Simulation summary

* Mn3NbPd12 (101) surface (space group P4/mmm), slab: large: r2SCAN meta-GGA E_ads(C) from r2SCAN 3.222 eV, CH3 adsorption energy (r2SCAN) 0.79 eV, r2SCAN adsorption energy of C relative to that of CH3 2.43 eV
* Ge2Sb2Y5 (100) surface (space group Cmce): r2SCAN meta-GGA specific surface energy 0.7 J/m²
* BaHgMg11 (space group C2/m): r2SCAN+rVV10 bulk modulus B 37 GPa
* cubic SrZrO3 (space group Pm-3m): r2SCAN+rVV10 mean atomic volume 14 Å^3/atom; vs experiment: SrZrO3 (Pnma): volume 13.79 Å³/atom (diffraction)
* ErMnNi4 (space group F-43m): r2SCAN meta-GGA shear modulus 65 GPa, E 170 GPa
* RuPt8 (space group I4/mmm): r2SCAN meta-GGA mean atomic volume 15 Å^3/atom
* N3Sr2Ta (space group C2/c): r2SCAN+rVV10 volumetric mass density 6.29 g cm⁻³, energy relative to competing phases -141 meV per atom, E_coh per atom 5.84 eV per atom
* Fe3Pd (110) surface (space group Fm-3m): r2SCAN meta-GGA specific surface energy 2.0 J/m²